First-principles data

1. trigonal SnS2O6 in P-3m1, no. 164: r²SCAN+D3(BJ) formation energy -1.36 eV/atom
2. cubic niobium vanadium bromide NbVBr6 in Fm-3m, no. 225: PBEsol formation energy -0.80 eV/atom
3. monoclinic In2Si2O7 in P2_1/m, no. 11, uniaxially strained by +1.5% along [100], zero transverse strain: r²SCAN mean distance to the nearest neighbour 1.717 Å, shortest distance from In to its first shell of neighbours 2.132 Å, longest distance from In to its first shell of neighbours 2.526 Å
4. rhombohedral cobalt chromium gallium oxide Co2CrGaO6 in R3, no. 146, -0.8% isotropic strain within the (0001) plane: HSE06 onset of strong absorption (10 per μm) 2.939 eV, reflectance at 589 nm 30.18 %, refractive index at 589 nm 3.438, extinction coefficient at 589 nm 0.000, refractive index at 193 nm 2.022, extinction coefficient at 193 nm 1.254
5. rhombohedral LuZnPO in R-3m, no. 166, [0001] axis strained uniaxially by +1.2%: r²SCAN theoretical smallest direct gap 1.301 eV
6. NpAl3 in Pm-3m, +4.5% uniaxial strain along [110], other dimensions held: LDA (VWN) (remark: not the ground state) density of states within about 0.2 eV of the Fermi level 2.102 states/eV per atom, mean Fermi velocity 1.137 10⁵ m/s, spin polarisation near the Fermi level 73.98 %, largest spin moment on one atom 3.391 μB [lab value: unstrained NpAl3 (Pm-3m): ordered moment 1.3 μB (polycrystal, for Np, neutron diffraction and 237Np Mössbauer spectroscopy)]
7. W3Mo4 in Fmm2: EAM (force field) lowest optical phonon at the zone centre (negative if imaginary) 57.60 cm⁻¹
8. CuAlTe2 in I-42d, -1.5% uniaxial strain along [001]: PET-OMat-S (machine-learned potential) volume 27.9 Å³/atom
9. tetragonal WAl2OF5 in I4mm, no. 107: LDA theoretical band gap 0.00 eV
10. tetragonal Al3N2As in I-4m2, no. 119, +0.75% isotropic strain within the (001) plane: r²SCAN lattice constant a 3.459 Å, lattice constant c 13.76 Å, density 3.710 g/cm³, mean distance to the nearest neighbour 2.024 Å, shortest distance from As to its first shell of neighbours 2.341 Å, longest distance from As to its first shell of neighbours 2.341 Å
11. Cd3Hg2Se5 in Imm2: mBJ theoretical band gap 1.07 eV
12. trigonal tungsten tin selenide WSn3Se8 in P3m1, no. 156: rev-vdW-DF2 (remark: doubtful: the average over energy may be far from the value at the Fermi level itself, and can even change the other way) density of states within about 0.4 eV of the Fermi level 0.274 states/eV per atom
13. trigonal Mn2Fe5Co intermetallic in P3m1, no. 156: PBEsol formation energy -0.03 eV/atom
14. hexagonal BiSeBr in P6_3mc, no. 186: HSE06+D3 bulk modulus 16 GPa
15. monoclinic C14H10Br2 in P2_1/c, no. 14: rVV10 theoretical band gap 3.13 eV
16. trigonal sodium chromium telluride NaCrTe2 in P-3m1, no. 164: MGGAC hole mass (harmonic mean over directions) 0.430 m_e, largest spin moment on one atom 3.247 μB
17. trigonal FrKAgAuTe2 in P3m1, no. 156: PBEsol volume 33.7 Å³/atom
18. graphite (C) in P63/mmc: vdW-DF3-opt2 volume 8.6 Å³/atom [lab value: volume 8.82 Å³/atom (diffraction)]
19. rhombohedral MgBe4SSe4 in R3m, no. 160, +1% isotropic strain within the (10-10) plane: GW (G0W0@r²SCAN) theoretical smallest direct gap 4.266 eV
20. tetragonal MnFe2Ni intermetallic in P4/mmm, no. 123, +1.6% isotropic strain within the (001) plane: LDA (remark: doubtful) magnetic moment 0.67 μB/atom
21. cubic potassium barium mercury antimonide KBaHgSb in F-43m, no. 216: r²SCAN (remark: doubtful) extinction coefficient at 589 nm 2.912
22. Nb4Pt3Rh in Pmmm: PET-OMat-S (machine-learned potential) shear modulus (Hill average) 105.4 GPa, Young's modulus (Hill average) 272.3 GPa, Poisson's ratio (Hill average) 0.292, longitudinal speed of sound in a polycrystal 5.165 km/s, transverse speed of sound in a polycrystal 2.800 km/s, elastic Debye temperature 366.4 K
23. orthorhombic In3Ga2NSb4 in Imm2, no. 44: r²SCAN theoretical band gap 0.00 eV
24. BaSr3O3 in Ima2: SevenNet-l3i5 (machine-learned potential) volume 28.2 Å³/atom